compound  symmetry  system  theory  remark  result  lab value
tetragonal Hf2TiGe2(100)  P4/mbm  t_film = 10.3 Å  HSE06  -  calculated bandgap 0.00 eV  -
trigonal AgMnSe2(10-10)  P-3m1  t_film = 9.8 Å  r²SCAN  -  average DOS within approximately ±0.2 eV of the Fermi level 0.285 states/eV per atom; spin polarization around the Fermi energy 99.42 %; largest local spin magnetic moment μ_spin 4.324 Bohr magnetons  -
NaLiTe  Pnma  (001) surface, 8.3 Å film  PBEsol  -  calculated bandgap 2.07 eV  -
monoclinic Ag5Sn  C2/m  -  PBEsol  -  average DOS within approximately ±0.2 eV of the Fermi level 0.247 states/eV per atom  -
Ti4SnN2O  P-6m2  -  SevenNet-l3i5 (machine-learned potential)  without LO-TO splitting  top zone-centre optical mode 532 cm⁻¹  -
orthorhombic Ti4Ni2P3  Amm2  -  PBEsol  -  frequency of the lowest Γ-point optical mode (negative values denote imaginary frequencies) 170.2 cm⁻¹  -
CoNi3Al3  Imm2  (100) surface, 5.3 Å film  PBEsol  -  surface energy 2.07 J m-2  -
Ba2CaFeO6  Fm-3m  (110) surface, 8.7 Å film  HSE12s  -  magnetic moment 0.40 Bohr magnetons per atom  -
tetragonal InSnBi(100)  I4mm  t_film = 9.0 Å  PET-OMat-S (machine-learned potential)  -  surface energy 0.33 J m-2  -
monoclinic YAg5Al7  C2  point defect Ge_Al (next to 6 Ag, 7 Al and 1 Y), on 1 of 14 sublattice sites  HSE06  -  average DOS within approximately ±0.4 eV of the Fermi level 0.215 states/eV per atom  -
LaPTe  -  (010)-oriented film, thickness ≈ 8 Å, indices referred to the ordered cell  SCAN+rVV10  -  ionization potential (IP) 4.44 eV  -
tetragonal FePt2Ni  P4/mmm  point defect Cd_Fe, on 1 of 8 sublattice sites  r²SCAN  -  cell parameter a 3.869 angstrom; lattice constant c 3.665 angstrom; mean dopant–neighbour distance over the 12 closest atoms 2.760 angstrom; ΔV/V (per-atom volumes) 1.357 %  -
orthorhombic Fe3Pt13  Amm2  point defect V_Pt^0 (site 4 of 7), 32-atom simulation cell  LDA  -  average DOS within approximately ±0.4 eV of the Fermi level 1.095 states/eV per atom; spin polarization around the Fermi energy -14.98 %; total spin moment per cell 25.54 Bohr magnetons; largest local spin magnetic moment μ_spin 3.205 Bohr magnetons  -
tetragonal Ta2WC3(001)  I4/mmm  t_film = 19.8 Å  r²SCAN  -  mean distance to the closest neighbouring atom 2.157 angstrom; vertical distance between the film's topmost and bottommost nuclei 17.86 angstrom; minimum nearest-neighbour distance 2.030 angstrom  -
monoclinic AsSe2  C2  nanosheet, 2-layer-thick film  HSE03  -  calculated bandgap 2.10 eV  -
rhombohedral NaScS2  R-3m  -  r²SCAN+rVV10  -  formation energy per atom -2.10 eV per atom  -
monoclinic RuOs3Te4Se4  C2/m  -  PBEsol  -  cell volume per atom 20.5 Å^3/atom  -
Nb4W3  R-3m  (0001) surface, 13.0 Å film  WC  doubtful: it includes the strain energy of another functional's geometry  surface energy 3.53 J m-2  -
hexagonal Pt2Si3(10-10)  P6_3/mmc  t_film = 13.5 Å  r²SCAN  -  mean distance to the closest neighbouring atom 2.418 angstrom; vertical distance between the film's topmost and bottommost nuclei 12.30 angstrom; minimum nearest-neighbour distance 2.282 angstrom  -
monoclinic Ag4In5  C2/m  -  PBEsol  -  minimum nearest-neighbour distance 2.813 angstrom  -
tetragonal Ti9ZnIn2  P4/mmm  point defect Zn_In^0, 24-atom supercell, referenced to the pure elements  SevenNet-0 (machine-learned potential)  -  E_form 0.17 eV  -
tetragonal Cs2NiH4(100)  I4/mmm  t_film = 9.1 Å  LDA  -  calculated minimum vertical band gap 1.363 eV  -
cubic barium selenide (BaSe)  Pm-3m  -  PBEsol  -  cell volume per atom 30.3 Å^3/atom  BaSe (Fm-3m): volume = 35.94 Å³/atom (diffraction)
trigonal Sn3GeS2Se6  P3m1  point defect V_Se^0 (site 6 of 6), 36-atom simulation cell  HSE06+D3(BJ)  -  calculated widest band gap in the vicinity of the Fermi level 1.067 eV; calculated E_LUMO − E_HOMO 1.067 eV  -
rhombohedral Sn2Ge4Te7  R-3m  point defect In_Ge (site 2 of 2), on 1 of 16 sublattice sites  LDA  doubtful: it includes the strain energy of another functional's geometry  energy of substitution -0.57 eV  -
orthorhombic Nb2RhAu2  Immm  point defect V_Rh^0, 35-atom simulation cell  r²SCAN  -  average DOS within approximately ±0.4 eV of the Fermi level 0.765 states/eV per atom  -
Sc8Co3Au3Cu2  I4/mmm  -  N12  doubtful: it includes the strain energy of another functional's geometry  formation energy per atom -0.39 eV per atom  -
trigonal Pt2NiCu9  P-3m1  point defect Ga_Pt, on 1 of 6 sublattice sites  MACE-MPA-0 (machine-learned potential)  -  energy of substitution 0.09 eV  -
Ge6AsNO8F6  R3  -  HSE06  -  E_onset (α = 10 μm⁻¹) 3.640 eV; power reflection coefficient at 589 nm 10.11 %; RI at 589 nm 1.933; optical constant k at λ = 589 nm 0.000; RI at 193 nm 2.474; optical constant k at λ = 193 nm 1.220  -
monoclinic Ti5NbC3  C2/m  point defect Hf_Ti (site 2 of 4), on 1 of 20 sublattice sites  MS0  -  average DOS within approximately ±0.4 eV of the Fermi level 0.562 states/eV per atom  -
RaAs2O6  P-31m  -  HSE06  -  cell parameter a 4.896 angstrom; lattice constant c 6.031 angstrom; D_calc 6.258 g/cm^3; mean distance to the closest neighbouring atom 1.936 angstrom; minimum nearest-neighbour distance 1.835 angstrom  -
Pt4SSe4Te3  Pm  sheet, 2 layers  HSE06+D3(BJ)  -  average DOS within approximately ±0.2 eV of the Fermi level 0.166 states/eV per atom  -